First-principles data

At the DFT-r2SCAN level, monoclinic Cd2Zn2Se3Te (Cm) shows a computed bandgap of 1.2 eV. At the DFT-PBEsol level, ZrAgSn (P63mc) shows an elastic stiffness coefficient c33 of 145.1 GPa, an elastic stiffness coefficient c44 of 57.99 GPa, a directionally averaged bare plasma frequency of 2.769 eV, a free-carrier plasma energy in the ab plane of 1.789 eV, a free-carrier plasma energy in the c direction of 4.076 eV and an orientationally averaged ρλ figure of merit of 26.96 10⁻¹⁶ Ω m². At the EAM (force field) level, tetragonal Co2Cu2Al (I4/mmm) (remark: without LO-TO splitting) shows a highest Γ-point phonon frequency of 301 cm-1. According to DFT-HSE06, rhombohedral Ba2LaTaSe6 (R-3) has a compression modulus of 50 GPa. According to PET-OMAD-S (machine-learned potential), Zr3Pt4P4 (I-42m) has an average volume per atom of 17 Å3/atom. According to r²SCAN+rVV10+SOC, Hg2MgSeTe2 (Imm2) (at 3 GPa) has an average volume per atom of 30 Å3/atom. At the DFT-PBEsol level, orthorhombic Rb2CuBi (Cmcm) shows a Voigt–Reuss–Hill shear modulus of 6.13 GPa, a VRH-averaged elastic modulus E of 16.22 GPa, a Hill-averaged Poisson ratio of 0.323, a longitudinal sound speed in the polycrystalline material of 2.160 km/s and a transverse sound velocity vt of the polycrystalline aggregate of 1.105 km/s. At the DFT-HSE06 level, orthorhombic LaAgO3 (Ama2) shows a computed bandgap of 2.7 eV. At the rev-vdW-DF2 level, trigonal Se (P3121) shows an average volume per atom of 25 Å3/atom. In experiments on it, the volume is 27.10 Å³/atom (diffraction). At the DFT-r2SCAN level, trigonal SrZrV2O8 (P-3m1) (remark: doubtful: two programs disagree under PBEsol) shows a directionally averaged hole effective mass (harmonic mean) of 2.021 m_0. At the r²SCAN+rVV10 level, CaNaSCl (R3m) shows a softest optical mode frequency at q = 0 (negative if unstable) of 104.7 cm-1. According to DFT-PBEsol, hexagonal CdO (P63/mmc) (remark: without LO-TO splitting) has a highest Γ-point phonon frequency of 377 cm-1. In experiments on CdO (rocksalt, Fm-3m), the highest zone-centre phonon is 262 cm⁻¹ (infrared measurements). At the DFT-PBEsol level, Cs2SrPbCl6 (Fm-3m) (remark: doubtful: two programs disagree under PBEsol) shows a directionally averaged hole effective mass (harmonic mean) of 0.761 m_0. According to PET-OMat-S (machine-learned potential), tetragonal Mo2IrSi3 (P4/mmm) has a formation energy per atom of -0.2 eV/atom. According to SevenNet-0 (machine-learned potential), trigonal Ta5Cr (P-3m1) has a formation energy per atom of 0.0 eV/atom. According to DFT-PBEsol, hexagonal HfS (P63/mmc) (keeping the TiS lattice) (remark: without LO-TO splitting) has a highest Γ-point phonon frequency of 459 cm-1.